ordered CdS₀.₅Se₀.₂₅Te₀.₂₅ in No. 160 was studied in AM05, where its theoretical bandgap equals 0.00 eV.

Within DFT-HSE06, MgZnO2 in C2/m (+1.5% biaxial strain in the (001) plane) is found to have a theoretical bandgap of 3.74 eV. Experiment gives MgZnO2 (alloy, P63mc) a band gap of 4.5 eV (film).

LuInSn₂ in No. 129 was studied in HISS+SOC, where its theoretical bandgap equals 0.00 eV.

Li₂BiSbS₂Cl₄ in No. 38 was studied in HSE06+D3, where its theoretical bandgap equals 2.80 eV.